Computed values

compound, space group, case, experiment, theory, V/N [Å3/atom]
IrNb₃, Pm3̄n, -, volume = 16.89 Å³/atom (diffraction), DFT (LDA), 16.6
Ag₂Mo₄NiPt, Pmm2, superlattice with 2/2 periodicity, -, DFT-PBEsol, 14.8